Calculated properties

PET-OMat-S (machine-learned potential) gives Rb2NaInI4 in P2/m, #10 a volume of 45.9 Å³/atom.
PBEsol gives Mg3Zn3GeO8 in C2/m, #12 a volume of 10.1 Å³/atom.
HSE06 predicts that InPO2S2 in P1 has a volume of 22.1 Å³/atom.
PET-OMAD-S (machine-learned potential) predicts that Ta3NbAsBi3 in Cm, #8 has a volume of 21.1 Å³/atom.
PET-MAD-S 1.6 (machine-learned potential) gives ZrNbCSn in P-3m1, #164 a volume of 17.1 Å³/atom.
vdW-DF-cx gives CuHg2GaSe3S in P1, #1 a volume of 24.9 Å³/atom.
r2SCANh+SOC gives cubic CdO2 in Pa-3 (-2.4% biaxial strain in the (110) plane) a volume of 12.1 Å³/atom.
PET-MAD-S 1.6 (machine-learned potential) predicts that InGaAl2Sb4 in Amm2, #38 has a volume of 30.7 Å³/atom.
r2SCAN predicts that Zr2Fe2Al in Immm, #71 (+1.5% uniaxial strain along [100]) has a volume of 16.2 Å³/atom.
HSE06 gives HfTaMo2 in P4/mmm, #123 a volume of 17.3 Å³/atom.
HSE06 gives AgBiOSe in P4/nmm, #129 (+3% biaxial strain in the (110) plane) a volume of 19.8 Å³/atom.
PET-OMAD-S (machine-learned potential) gives ordered AgTe0.5S1.5 in Cc, #9 a volume of 22.2 Å³/atom. Measurements on it find a volume of 22.90 Å³/atom (diffraction).
vdW-DF2 predicts that LaIrGa5 in P4/mmm has a volume of 22.6 Å³/atom.
r2SCAN predicts that open-framework Si (Si24) has a volume of 21.7 Å³/atom. When Si (Fd-3m) is measured, the volume is 20.02 Å³/atom (diffraction).
r2SCAN-L gives Sc2GaAl3P6 in P31m, #157 a volume of 22.1 Å³/atom.
MACE-MPA-0 (machine-learned potential) predicts that Na2LiO3 in Cm has a volume of 13.3 Å³/atom.
r2SCAN+rVV10 gives MnNiPdO6 in P312 a volume of 10.5 Å³/atom.
PBEsol predicts that CsVS2 in C2/c, #15 has a volume of 28.9 Å³/atom.
r2SCAN gives CdGa2Se2 in R-3m, #166 a volume of 27.5 Å³/atom.
HSE06 gives ScNb2Si in P4/mmm, #123 a volume of 17.3 Å³/atom.
LDA gives AgZnF3 in Pm-3m a volume of 12.0 Å³/atom. Experiment gives it a volume of 11.77 Å³/atom (diffraction).
PET-OMat-S (machine-learned potential) predicts that MgY2Co2 in Immm (at 1.5 GPa) has a volume of 19.3 Å³/atom.
PBEsol gives Ga7As6P in I-4m2, #119 a volume of 22.3 Å³/atom.
PBEsol gives Ba5P4 in Cmce, #64 a volume of 31.3 Å³/atom. Experimentally, Ba5P4 (Pnma) has a volume of 32.10 Å³/atom (diffraction).